Computed values

- LaCoGe3 in I4mm: MS2 lattice constant a 4.306 Å, lattice constant c 9.740 Å [experiment: a = 4.35, c = 9.868 Å (diffraction)]
- ErBiW2O9 in Pnma: vdW-DF3-opt2 lattice constant a 31.977 Å, lattice constant b 5.646 Å, lattice constant c 3.924 Å [experiment: a = 32.112, b = 5.64, c = 3.958 Å (293 K, diffraction, on the paper's own axes)]
- Ba4Au3Ge20 in Pm-3n: vdW-DF-cx lattice constant a 10.815 Å [experiment: a = 10.797 Å (clathrate type I, 298 K)]
- TiRh in P4/mmm: rVV10 lattice constant a 2.986 Å, lattice constant c 3.420 Å [experiment: a = 2.988, c = 3.35 Å (diffraction)]
- B20 RuGe in P213: PBE+D3 lattice constant a 4.838 Å [experiment: a = 4.846 Å (FeSi type, x-ray diffraction)]
- ErVO4 in I4_1/amd: revPBE lattice constant a 7.191 Å, lattice constant c 6.309 Å [experiment: a = 7.06, c = 6.24 Å (ZrSiO4 type)]
- rock salt LaS: revPBE lattice constant a 5.916 Å [experiment: a = 5.854 Å (cubic)]
- Cs2PdSe8 in I4_1/acd: AM05 lattice constant a 15.160 Å, lattice constant c 13.382 Å
- orthorhombic I: r2SCAN+D3 lattice constant a 7.453 Å, lattice constant b 4.572 Å, lattice constant c 9.778 Å [experiment: a = 4.78, c = 9.77 Å (on the paper's own axes)]
- cubic Laves phase ZrZn2: vdW-DF-cx lattice constant a 7.302 Å [experiment: a = 7.41 Å (cubic)]
- Cs2HgCl4 in Pnma: MS2 lattice constant a 9.924 Å, lattice constant b 7.596 Å, lattice constant c 13.816 Å [experiment: a = 9.789, b = 7.541, c = 13.418 Å (diffraction, on the paper's own axes)]
- beta-NaFeO2-type LiGaSe2: DFT (PBEsol) lattice constant a 6.852 Å, lattice constant b 8.237 Å, lattice constant c 6.561 Å [experiment: a = 6.832, b = 8.237, c = 6.535 Å (diffraction, on the paper's own axes)]